[DFT-PBEsol] BeCd2Te3 (space group P3m1), iodine on the tellurium site (I_{Te}) (next to 3 Be and 1 Cd), 1 out of 12: a-axis lattice constant = 4.456 Å, c = 10.79 Å, avg. dopant–NN distance (4 neighbors) = 3.289 Å, volumetric strain based on volume per atom = 3.158 %
[DFT-PBE] HgZnSeTe (space group R3m): a-axis lattice constant = 4.368 Å, c = 21.71 Å, crystallographic density Dx = 6.562 g/cm3, average distance from each atom to its closest neighbor = 2.640 Å, minimum distance between any two atoms = 2.610 Å
[DFT-PBEsol] CoNiAl2 (space group P4/mmm): a-axis lattice constant = 2.825 Å, c = 5.766 Å
[DFT-PBE] KFeTe2 (space group C2/c), Ni substituting for Fe, under +3% of biaxial strain in the (010) plane, 1 in 8: a-axis lattice constant = 8.035 Å, length of lattice vector b = 12.32 Å, c = 6.110 Å, avg. dopant–NN distance (4 neighbors) = 2.519 Å, volumetric strain based on volume per atom = -1.040 %
[DFT-PBE] potassium tetrafluoronickelate (K2NiF4) (space group I4/mmm), chromium on the nickel site (Cr_{Ni}), 1 out of 4: a-axis lattice constant = 4.127 Å, c = 13.14 Å, avg. dopant–NN distance (6 neighbors) = 1.969 Å, volumetric strain based on volume per atom = 2.316 %
[DFT-PBE] Sn2TiGeSe8 (space group P-4): a-axis lattice constant = 6.133 Å, c = 10.25 Å
[DFT-PBE] zinc-blende AlP (space group F-43m), Hg substituting for Al, 1 in 16: a-axis lattice constant = 5.529 Å, avg. dopant–NN distance (4 neighbors) = 2.541 Å, volumetric strain based on volume per atom = 1.276 %
[DFT (r2SCAN)] Mg2ZnCd3O6 (space group Cm): a-axis lattice constant = 17.90 Å, length of lattice vector b = 3.368 Å, c = 5.869 Å
[DFT-PBEsol] GaAlO3 (space group R3c), In substituting for Ga, 1 in 8: a-axis lattice constant = 4.926 Å, c = 13.24 Å, avg. dopant–NN distance (6 neighbors) = 2.143 Å, volumetric strain based on volume per atom = 1.765 %
[DFT (r2SCAN)] Ta2W3Ge2Si8 (space group Fmm2), bismuth on the germanium site (Bi_{Ge}), doped with 25% bismuth: a-axis lattice constant = 4.652 Å, length of lattice vector b = 23.22 Å, c = 8.068 Å, avg. dopant–NN distance (10 neighbors) = 2.747 Å, volumetric strain based on volume per atom = 2.650 %
[DFT-PBEsol] distrontium silicide (Sr2Si) (space group Pnma), phosphorus on the silicon site (P_{Si}), doped with 25% phosphorus: a-axis lattice constant = 7.958 Å, length of lattice vector b = 5.039 Å, c = 9.473 Å, avg. dopant–NN distance (9 neighbors) = 3.356 Å, volumetric strain based on volume per atom = -1.425 %
[DFT-PBEsol] Ga3AlP4 (space group Pmm2): a-axis lattice constant = 3.850 Å, length of lattice vector b = 7.701 Å, c = 5.444 Å
[DFT-PBE] WMoSi4 (space group C2/m): a-axis lattice constant = 8.504 Å, length of lattice vector b = 3.224 Å, c = 12.47 Å, crystallographic density Dx = 7.961 g/cm3, average distance from each atom to its closest neighbor = 2.607 Å, ∠(a, c) of the conventional cell = 106.9 degrees
[DFT-PBE] InHF2 (space group P4/mmm): a-axis lattice constant = 4.256 Å, c = 3.704 Å, crystallographic density Dx = 3.806 g/cm3, average distance from each atom to its closest neighbor = 1.990 Å, avg. distance from F to its 2 NNs = 2.128 Å
[DFT-PBEsol] SZO (SrZrO3) (space group Pnma): a-axis lattice constant = 5.816 Å, length of lattice vector b = 8.163 Å, c = 5.758 Å; vs experiment: a = 5.796, b = 5.817, c = 8.205 Å (orthorhombic perovskite, 295 K, Pbnm setting, powder XRD, on the paper's own axes)
[DFT-PBE] Ge6Si (space group Cm), boron on the silicon site (B_{Si}) (site 2 of 2), 1 out of 6: a-axis lattice constant = 6.955 Å, length of lattice vector b = 4.012 Å, c = 23.05 Å, avg. dopant–NN distance (4 neighbors) = 2.176 Å, volumetric strain based on volume per atom = -2.466 %